Formation energy: calculated and measured

### Zn3As2 (P42/nmc)
| source | value | notes |
|---|---|---|
| r²SCAN | -0.22 eV/atom | calculated |
| GGA-PBEsol | -0.096 eV/atom | calculated |
| HSE | -0.239 eV/atom | calculated |
| lab | -136 kJ/mol, or -0.282 eV/atom | formation enthalpy |

### YOF (R-3m)
| source | value | notes |
|---|---|---|
| r2SCAN+rVV10 | -4.14 eV/atom | calculated |
| lab | -1235 kJ/mol, or -4.266 eV/atom | formation enthalpy, powder, 298 K, oxide melt drop solution calorimetry |

### Gd2WO6 (C2/c)
| source | value | notes |
|---|---|---|
| r²SCAN | -3.245 eV/atom | calculated |
| lab | -2824 kJ/mol, or -3.252 eV/atom | formation enthalpy |

### H5IO6 (P21/c)
| source | value | notes |
|---|---|---|
| r2SCAN+rVV10 | -0.726 eV/atom | calculated |
| lab | -762 kJ/mol, or -0.658 eV/atom | formation enthalpy, monoclinic |
| lab | -185.78 kcal/mol, or -0.67135 eV/atom | formation enthalpy, from solid iodine and gaseous elements |